Calculations on Cu2CdGeSeS3 (Cm) with r2SCAN yield an aa component of the lattice thermal conductivity tensor at 300 K (BTE with r2SCAN force constants) of 4.78 W/m-K, a κ_lat,b (300 K, BTE, r2SCAN) of 4.48 W/m-K, a κph ∥ c (300 K, BTE, r2SCAN) of 3.91 W/m-K, a Λ at κ_cum/κL = 0.5 (r2SCAN phonon BTE, 300 K) of 130.7 nm, a mean κ_lat at 300 K with no phonon–isotope scattering (r2SCAN phonon BTE) of 4.24 W/m-K and a r2SCAN BTE 4ph share of heat-carrying phonon scattering at T = 300 K of 15.3 %.
With r2SCAN, with independent particles, we obtain for Ru2O5 (C2/c, no. 15) an imaginary part of the film's refractive index at 248 nm of 1.32 and a real part of the film's complex refractive index at 248 nm of 2.05.
Calculations on OsSn (P213, no. 198) (temperature: 300) with PBEsol yield a maximum directional κ_lat at T = 300 K from the phonon BTE with PBEsol force constants of 2.49 W/m-K, an orientation-averaged κph at 300 K with all elements monoisotopic, from PBEsol Boltzmann transport of 2.51 W/m-K, a 4ph share of the total scattering rate of heat-carrying phonons in a PBEsol phonon BTE calculation at 300 K of 4.4 %, a Λ50 (PBEsol phonon BTE, 300 K) of 13.9 nm, a PBEsol lattice thermal conductivity κa at T = 300 K from the Peierls–Boltzmann equation of 2.49 W/m-K and a lattice thermal conductivity along the b axis at 300 K from the Boltzmann transport equation with PBEsol of 2.49 W/m-K.
With an independent-particle absorption spectrum (r2SCAN, shifted to HSE06's gap), we obtain for AgNpSe2 (P21/c, no. 14) a calculated optical absorption edge minus bandgap of 0.38 eV, a birefringence at 589 nm of 0.414 and an optical constant n at 589 nm of 3.66.
Calculations on the ZrNbRh6 (100) surface (Fm-3m, no. 225) with r2SCAN yield a surface energy per unit area of 2.64 J/m².
With r2SCAN, we obtain for CaGe4O9 (C2) a largest eigenvalue of κ_lat (r2SCAN, phonon BTE, T = 300 K) of 7.68 W/m-K.
Calculations on Bi3ScO6 (R-3, no. 148) with perturbation theory (r2SCAN) yield an optical dielectric constant (AMSET input) of 5.5.
With r2SCAN, we obtain for the (010) facet of cesium dihydrogen phosphite (CsH2PO3) (P21/c, no. 14) a surface energy per unit area of 0.15 J/m².
Calculations on MoTeS (P-3m1, no. 164) with optB86b-vdW yield a net spin moment of 0.00 Bohr magnetons per atom.
With r2SCAN, we obtain for Pr2Rh2Cu (C2/c) a mass density of 8.75 g/cm^3, an energy above the convex hull of competing phases of 28 meV per atom and a density of states at the Fermi level of 0.50 per eV per atom.
With r2SCAN, we obtain for KC2O2N5 (P-1, no. 2) an E_f of -0.02 eV per atom.
With HSEsol, we obtain for ThOTe (P4/nmm) a cell volume per atom of 21.0 Å^3/atom. In experiments on ThOTe (P4/nmm), the volume is 21.47 Å³/atom (diffraction).
With r2SCAN, we obtain for the (010) surface of ThTc2Al10 (Cmcm) a surface energy per unit area of 1.56 J/m².
With Boltzmann equation in r2SCAN+U, we obtain for Mg3NiO4 (Pm-3m, no. 221) an average frequency-normalised phonon broadening at 300 K at the r2SCAN+U level of 0.9 %.
With r2SCAN, with independent particles, we obtain for Cr8Tc (I4/mmm, no. 139) an imaginary part of the film's refractive index at 248 nm of 3.61 and a real part of the film's complex refractive index at 248 nm of 1.63.
With HSE06, we obtain for InAsTe3 (P21/c, no. 14) a cell volume per atom of 38.6 Å^3/atom.
Calculations on Zr3Rh3Ga (Cmcm, no. 63) with r2SCAN yield a superconducting gap variation over the Fermi surface (r2SCAN) of 31 %, a ξ0 (clean limit, r2SCAN) of 153 nm, a clean-limit London penetration depth of 73 nm, a r2SCAN-calculated λ × mean-squared phonon energy of 126 meV² and an Allen-Dynes logarithmic average frequency ωln calculated with the r2SCAN functional of 12.0 meV.
With r2SCAN, we obtain for the Mg3TeSe2 (131) surface (C2/c, no. 15) a surface energy per unit area of 0.31 J/m².
With r2SCAN, from the Fermi surface, we obtain for Ra2Al (C2/m, no. 12) a mean plasma frequency of 2.09 eV.
Calculations on IGZO (ZnInGaO4) (R3m, no. 160) (temperature: 300) with HSE06 yield a κph at 300 K along the most thermally conductive direction, from the BTE at the HSE06 level of 25.33 W/m-K, a Tr(κL)/3 of the isotope-pure crystal at 300 K from the phonon Boltzmann equation with HSE06 of 23.20 W/m-K, a four-phonon scattering fraction for heat-carrying phonons at 300 K (BTE, HSE06) of 5.0 %, a κ-weighted median phonon MFP (HSE06, BTE, 300 K) of 132.5 nm, a lattice thermal conductivity along the a axis at 300 K from the Boltzmann transport equation with HSE06 of 25.33 W/m-K and a lattice contribution to the thermal conductivity along b at 300 K (Boltzmann transport, HSE06 hybrid functional) of 25.33 W/m-K.
With HSE06, we obtain for ordered ZnSe0.8S0.2 (I-4, no. 82) a calculated minimum vertical gap between the valence and conduction bands of 2.53 eV and a calculated Eg (with SOC) of 2.41 eV. In experiments on ZnSe0.8S0.2 (P63mc), the band gap is 2.84 eV (nanostructure, UV-vis absorption edge).
With r2SCAN, we obtain for In3CrF6 (R-3, no. 148) an E_f of -2.35 eV per atom.
With HSE06, we obtain for RbV3O8 (P21/m, no. 11) a calculated minimum vertical gap between the valence and conduction bands of 3.61 eV.
With r2SCAN, we obtain for the AgSn4 (130) surface (Ccce, no. 68) a WF of 4.13 eV.
Calculations on TlAgS (Pnma, no. 62) with r2SCAN+rVV10 yield a cell volume per atom of 22.3 Å^3/atom.
Calculations on YMgO (Cmce, no. 64) with r2SCAN yield a photon-energy span of the optically clear window above the lowest-lying plasmon mode of 0.15 eV, a hyperbolic bandwidth of 1.29 eV, a chroma of 1, a L* colour parameter of 87, a color coordinate a* of 0.00 and a b* value of 0.0.
With Meep, on r2SCAN+rVV10, we obtain for Bi16Se3 (R-3m) a wire-grid polarizer extinction ratio at 248 nm of 14.4 dB and a WGP transmittance at 248 nm of 41 %.
Calculations on Mn3Al2B2 (Cmmm, no. 65) with r2SCAN yield a maximum local magnetic moment of 2.97 μB, a saturation magnetization of 0.00 T, a spin polarization ratio at the Fermi energy (absolute value) of 0.00 % and an energy gain of the FM state over the most stable alternative spin configuration of -45 meV per magnetic atom.
With r2SCAN, we obtain for Zr2TaC3 (Immm, no. 71) a modulus of rigidity of 201 GPa and a Young's modulus of 482 GPa.
With derived from AMSET without the carriers' screening of phonons (r2SCAN's bands fitted to HSE06's, with spin-orbit coupling), and from the phonons' Boltzmann equation (r2SCAN), we obtain for chalcopyrite CuAlS2 (I-42d) a peak n-type ZT at 900 K with the lattice thermal conductivity scaled from 300 K of 0.776.
Calculations on CaAuGa (Pnma, no. 62) with r2SCAN+rVV10 yield a mass density of 8.13 g/cm^3, an energy above the convex hull of competing phases of -24 meV per atom, an E_coh of 3.78 eV per atom and a density of states at the Fermi level of 0.40 per eV per atom.
Calculations on the (111) surface of InSn3Te4 (P4/mmm) with r2SCAN+rVV10 yield a surface energy per unit area of 0.37 J/m².